ZrPt4S5Se5 [Cm] / rMS-RPBEl (remark: doubtful: it includes the strain energy of another functional's geometry) / formation energy -0.5 eV per atom
YScN2 [Pmmm] / DFT (PBEsol) / formation energy -1.9 eV per atom
alpha-TiO [C2/m] / MACE-MPA-0 (machine-learned potential) / formation energy -2.6 eV per atom [experimental value: formation enthalpy = -542.6 kJ/mol (298 K, Kubaschewski thermochemical tables)]
ScAl3As4S16 [I-4] / PET-OMat-S (machine-learned potential) / formation energy -0.5 eV per atom
TaSi3Ge4 [P-43m] / r2SCAN meta-GGA / formation energy 0.4 eV per atom
YScTa2N4O2 [Cm] / MACE-MPA-0 (machine-learned potential) / formation energy -1.9 eV per atom
barium trisulfide [Aea2] / PET-MAD-S 1.6+D3(BJ) (machine-learned potential) / formation energy -1.4 eV per atom
TaW6 [I4/mmm] / DFT-LDA (remark: doubtful: it includes the strain energy of another functional's geometry) / formation energy -0.1 eV per atom
FePt2Ni [I-4m2] / DFT-LDA (remark: doubtful: it includes the strain energy of another functional's geometry) / formation energy -0.1 eV per atom
TaMo2Se4S2 [Cm] / MACE-MPA-0 (machine-learned potential) (remark: doubtful: it includes the strain energy of another functional's geometry) / formation energy -0.8 eV per atom
Sc4RhPd3 [P4/mmm] / HSE06 hybrid DFT (remark: doubtful: it includes the strain energy of another functional's geometry) / formation energy -1.1 eV per atom
CaGeSeO6 [P312] / r2SCAN meta-GGA / formation energy -1.7 eV per atom
LaRh2B2N [I4/mmm] / r2SCAN+rVV10 / formation energy -1.1 eV per atom
Hf3TiS4Se4 [Pm] / r2SCAN+D3(BJ) / formation energy -1.6 eV per atom
BaSr3V2O8 [Amm2] / DFT (PBEsol) / formation energy -2.9 eV per atom
In3Ga2Sn2 [C2/m] / DFT (PBEsol) / formation energy 0.0 eV per atom